{"formula": "Ba2Zn3", "sg": "Immm", "case": "on the lattice of Ca2Zn3", "xc": "r2SCAN", "intrinsic resistivity at 300 K [micro-ohm cm]": 63}
{"formula": "V2WRh intermetallic", "sg": "P4/mmm", "xc": "PBEsol", "intrinsic resistivity at 300 K [micro-ohm cm]": 57}
{"formula": "Rh2NiZn4 intermetallic", "sg": "I4/mmm", "xc": "r2SCAN", "intrinsic resistivity at 300 K [micro-ohm cm]": 6}
{"formula": "barium gold silicide BaAuSi", "sg": "Pmma", "case": "on the lattice of SrAuSi", "xc": "r2SCAN", "intrinsic resistivity at 300 K [micro-ohm cm]": 29}
{"formula": "W3Zn intermetallic", "sg": "Pm-3n", "case": "on the lattice of Nb3Zn", "xc": "PBEsol", "intrinsic resistivity at 300 K [micro-ohm cm]": 94}
{"formula": "PdTe", "sg": "Cmcm", "xc": "PBEsol", "intrinsic resistivity at 300 K [micro-ohm cm]": 17, "experimental value": "PdTe (NiAs-type hexagonal, P63/mmc): resistivity = 61.7 μΩ cm (single crystal, 300 K, four-probe resistivity)"}
{"formula": "BaLaAg2Sb2", "sg": "P-3m1", "case": "on the lattice of BaLaPd2Sb2", "xc": "PBEsol", "intrinsic resistivity at 300 K [micro-ohm cm]": 95}
{"formula": "W2Nb intermetallic", "sg": "Cmmm", "case": "on the lattice of W2Mo", "xc": "PBEsol", "intrinsic resistivity at 300 K [micro-ohm cm]": 3}
{"formula": "barium aluminum silicide Ba2Al7Si", "sg": "P-4m2", "xc": "PBEsol", "intrinsic resistivity at 300 K [micro-ohm cm]": 28}
{"formula": "strontium lanthanum silver arsenide SrLaAg2As2", "sg": "P-3m1", "xc": "PBEsol", "intrinsic resistivity at 300 K [micro-ohm cm]": 61}
{"formula": "Li5Cd4 intermetallic", "sg": "P-3m1", "xc": "r2SCAN", "intrinsic resistivity at 300 K [micro-ohm cm]": 12}
{"formula": "titanium sulfide Ti2S", "sg": "P6_3/mmc", "xc": "PBEsol", "remark": "doubtful", "intrinsic resistivity at 300 K [micro-ohm cm]": 97, "experimental value": "Ti2S (Pnnm): resistivity = 300 μΩ cm (293 K)"}